Calculated properties

As measured, BaSi2 (Pnma) at ambient pressure has a volume of 29.03 Å³/atom (diffraction). We ran PBEsol on orthorhombic BaSi2 (Pnma) (at 8 GPa) and found that its volume is 24 Å³ per atom.